According to PBE+D3(BJ), a free-standing 2D crystal of Se2Ta [#194] (2 layers) has a work function of 5.40 eV. As measured, Se2Ta (P63/mmc) has a work function of 5.5 eV (film, 4 layers, in-situ ultraviolet photoemission).

At the GGA-PBE level, the (101) surface of Ce2O2Te [I4/mmm] (3.9 Å film) shows a work function of 1.84 eV.

According to GGA-PBEsol, CoNiSi(110) surface [#216] (7.6 Å film) has a work function of 4.29 eV.

According to GGA-PBE, AlBNP(010) surface [#8] (4.6 Å film) has a work function of 4.33 eV.